Simulation summary

## HfVSi4 in Amm2, (010) face, film thickness 7.1 Å
PBE results
N(E) within ~0.2 eV of E_F: 0.417 states/eV per atom

## CsLiBr2 in P4/nmm, (100) surface, 10.5 Å film
HSE06@PBE results
E_vac − E_CBM: 1.53 eV

## YAlN2 in P3m1, (11-20) face, film thickness 6.9 Å
PBEsol results
ionization potential (IP): 3.62 eV

## β-tritin tetranitride, (0001) face, film thickness 6.9 Å
r2SCAN results
ionization potential (IP): 6.06 eV
observed: Sn3N4 (Fd-3m): ionisation energy 5.9 eV (film)

## MgZn2O3 in P3m1, N_O center (site 3 of 6), 16.7% N substitution
PBE results
remark: doubtful
largest local magnetic moment (spin contribution): 0.593 Bohr magnetons

## HfSiC2, slab cut parallel to the (11-20) plane, approximately 10 Å thick, indexed in the ordered unit cell, with V on the outermost Hf sites
PBEsol results
ionization potential (IP): 4.46 eV

## Sc2InN3 in P-3m1
HSE06 results
calculated largest energy gap near the Fermi level: 1.547 eV
calculated gap between the highest occupied and lowest unoccupied levels: 1.547 eV

## Pd2Au3Ag in C2/m, (100) face, film thickness 9.3 Å
PBEsol results
calculated band gap E_g: 0.00 eV